Computed values

Compound, Symmetry, System, Functional, Remark, Result, measured
Zr2CN, C2/m, -0.8% uniaxial strain along [010], DFT-LDA, -, first-shell C bond distance (max.) 2.330 Å; average strain perpendicular to the loading direction 0.184 %, -
α-elemental tin, -, -0.75% equibiaxial strain in (001), DFT-LDA, without LO-TO splitting, highest optical phonon frequency at Γ 195 cm^-1, "Sn (alpha-Sn, diamond structure, Fd-3m): highest zone-centre phonon 197 cm⁻¹ (film, Raman spectroscopy)"
B2 argentous fluoride, -, +2% equibiaxial strain in (001), DFT-LDA, -, cell volume per atom 12.6 A^3/atom, unstrained AgF (Fm-3m): volume 14.89 Å³/atom (diffraction)
ordered In0.5Al0.5N, #156, uniaxial strain ∥ [0001]: +0.5%, GW (G0W0@PBE), -, calculated VBM–CBM gap 1.84 eV, "In0.5Al0.5N (alloy, wurtzite, P63mc): optical gap 2.56 eV (film, sputtered on sapphire, degenerate n-type 10^20-10^21 cm-3, Burstein-Moss shifted)"
MoTe2, -, "sheet, +0.5% biaxial strain in its plane", hybrid DFT (HSE06), -, ionization potential 5.24 eV, -
GeSiO4, Cmmm, -, GW (G0W0@PBE), -, calculated VBM–CBM gap 5.56 eV, -
PbKAs, #131, -, optB88-vdW, -, mean density of states in a window of roughly ±0.2 eV centred on E_F 0.593 states/eV per atom, -
InBa, #221, -, DFT (PBE), -, mean density of states in a window of roughly ±0.2 eV centred on E_F 0.832 states/eV per atom; average electron speed at the Fermi level 4.992 10⁵ m/s, -